compound  space group  case  functional  remark  effective mass of electrons [m₀]  measured
ordered W₀.₅Mo₀.₅Te₂  P6̄m2  -  rev-vdW-DF2  -  0.46  -
ZnGeN₂  R3̄m  biaxially strained by +1.5% in the (101̄0) plane  r²SCAN  -  0.32  -
InHfN₂F  P6̄m2  -  GGA-PBE  -  0.09  -
α-Si₃N₄  P31c  -  LAK  doubtful: differences from other cells or methods may come from unequal k-meshes, smearings or other settings  0.57  Si3N4 (amorphous): electron mass = 0.5 m_e (film, approximate value)
TiSiO₄  Cmmm  -  r²SCAN  -  0.91  -
Bi₂CoAlO₆  R3  -  GGA-PBEsol  -  0.90  -
ordered Hf₀.₂₅Ti₀.₇₅Se₁.₅S₀.₅  -  nanosheet, cell parameters taken from HfSn₃Se₆S₂  GGA-PBEsol  doubtful: the gap is so narrow that the bands may be inverted  0.30  -
SrCaHf2O6  Fm-3m  -  SCAN  -  0.49  -
low quartz (SiO₂)  -  biaxially strained by -1% in the (0001) plane  PBE+D3(BJ)  -  0.49  SiO2 (amorphous): electron mass = 0.5 m_e (film, tunnelling effective mass, thermally grown thin oxide, Fowler-Nordheim tunnelling)
MoS2  -  sheet  DFT-LDA  -  0.46  -
Cu2O  Pn-3m  -  DFT-LDA  -  0.95  electron mass = 1 m_e (cuprite, single crystal, 1.2 K, magneto-absorption up to 32 T with exciton level fit)
HfSiC2  P3m1  -  GGA-PBEsol  -  0.58  -